Cs3GeF7 (P4/mbm): calculated and measured properties

Volume
- calculated, r2SCAN: 19.84 Å³/atom
- lab: 20.06 Å³/atom (diffraction)

Lattice constant c
- calculated, r2SCAN: 6.257 Å
- calculated, HSE06: 6.276 Å
- lab: 6.253 Å (diffraction)

Lattice constant a
- calculated, HSE06: 8.517 Å
- calculated, r2SCAN: 8.351 Å
- lab: 8.402 Å (diffraction)